When Cd3 Cl4 Hg1 Tl4 [I4̄2m, No. 121] (-1.2% biaxial strain in the (001) plane) is calculated with r2SCAN, the V/N is 29.3 A^3/atom.

When B1 Li1 [P6₃/mmc, No. 194] is calculated with PBEsol+SOC, the lowest optical phonon frequency at Γ (imaginary shown as negative) is 106.7 cm^-1.

We ran MACE-MPA-0+D3(BJ) (machine-learned potential) on Be1 Cd5 Te6 [R3, No. 146] (remark: without LO-TO splitting) and found that its highest-frequency Γ mode without LO–TO splitting is 432 cm^-1.

We ran HSE06 on orthorhombic Cu₃AsS₄ (+1% biaxial strain in the (100) plane) (remark: doubtful: the result may owe much to the strain of another method's geometry) and found that its theoretical Eg (direct) is 0.940 eV. As measured, unstrained Cu3AsS4 (Pmn21) has a smallest direct gap of 1.44 eV (optical and photocurrent spectra).

We ran N12 on Hg4 Mg1 Se2 Te3 [I4̄m2, No. 119] and found that its enthalpy of formation is -0.25 eV/atom.

We ran LDA on N1 O1 P1 [P3₂, No. 145] (remark: doubtful: it includes the strain energy of another functional's geometry) and found that its enthalpy of formation is -1.40 eV/atom. When N1 O1 P1 (alloy, I-42d) is measured, the formation enthalpy is -371.7 kJ/mol, or -1.284 eV/atom (298 K, high-temperature solution calorimetry in sodium molybdate melt).

We ran HSE06 on B2 In1 O6 Sr1 [R3̄, No. 148] and found that its enthalpy of formation is -2.20 eV/atom.

When Al1 Pd1 Zr1 [P6₃/mmc, No. 194] (on the lattice of ZrNiAl) is calculated with vdW-DF-C09, the density of states N(E) averaged over approximately EF ± 0.2 eV is 0.424 states/eV per atom.

We ran LDA on Al1 Zr2 [I4/mmm, No. 139] and found that its V/N is 19.6 A^3/atom.

We ran HSE06 on Ge1 O3 Zn1 [Amm2, No. 38] (+0.8% uniaxial strain along [010]) and found that its theoretical band gap is 3.36 eV.

When Co1 Ge1 Ir1 Mn1 [F4̄3m, No. 216] is calculated with PET-OMat-S (machine-learned potential) (remark: without LO-TO splitting), the highest-frequency Γ mode without LO–TO splitting is 242 cm^-1.

When C2 N2 [Pbca, No. 61] (at 4 GPa) is calculated with HSE06+D3, the theoretical Eg (direct) is 5.431 eV.